* Ag4Hg3Sn2Se9 (P1): r2SCAN+rVV10 elastic shear modulus 11 GPa, Young's modulus 30 GPa
* Na2ZnSnSe4 (I-4): HSE computed minimum direct energy gap 2.43 eV, computed E_g (with SOC) 2.36 eV, crystal density 3.93 g cm⁻³, formation energy ΔE_cp relative to the most competing phases 3 meV per atom
* B1 yttrium monoantimonide: r2SCAN+rVV10 V/N 30 Å³/atom [lab value: volume 29.28 Å³/atom (diffraction)]
* Zr3As (P42/n), (101)-oriented surface: r2SCAN+rVV10 electron work function 3.6 eV